Calculated properties

- BaZnBe2O4 in P-62c: RPA on RPBE's orbitals, for r2SCAN's lowest face E_surf (RPA) 0.85 J/m²
- Mg2CdS3 in Fdd2, neutral S vacancy (V_S): r2SCAN meta-GGA change in net magnetic moment per vacancy 0.00 μB
- RbBaPS4 in Pnma: r2SCAN meta-GGA volume 28.6 Å³ per atom
- Ir2Al3 in Immm: r2SCAN meta-GGA net magnetization 0.00 Bohr magnetons per atom
- B2 FeCo: r2SCAN+rVV10 modulus of rigidity (G) 122 GPa, modulus of elasticity in tension 305 GPa
- orthorhombic bismuth metasilicate in Cmc21, wavelength: 589: HSE06 hybrid DFT HSE06 refractive index at 589 nm 2.12, Δn at 589 nm (HSE06 bands) 0.070
- BiSbSe3 in Pnma, Sn incorporated on the Sb sublattice (Sn_Sb): the study of a defect in HSE06 (with r2SCAN+rVV10's lattice and size correction) HSE06 donor ionization energy 0.83 eV, HSE06 defect acceptor level above the VBM 0.60 eV, deepest defect level from the nearest band edge (HSE06) 0.60 eV
- orthorhombic manganese(II) orthovanadate: r2SCAN+U volume 11.9 Å³ per atom [experiment: volume 11.99 Å³/atom (diffraction)]
- ordered Hf0.2Zr0.8N in R-3m: r2SCAN, with faces that a learned potential relaxed and DFT didn't nanoparticle formation energy ΔEf at a size of 5 nm, using slab models relaxed only with a machine-learned interatomic potential -1.714 eV per atom
- erbium dititanate pyrochlore: r2SCAN+rVV10 density 7.19 g/cm3, formation energy ΔEcp relative to the most competing phases -17 meV per atom [experiment: density 7000 kg/m³]
- Ni2Ge3O8 in C2/m: r2SCANh r2SCANh band gap 3.78 eV, Eg,dir − Eg (r2SCANh) 0.00 eV
- Fe8Al in R-3: r2SCAN meta-GGA volume 11.8 Å³ per atom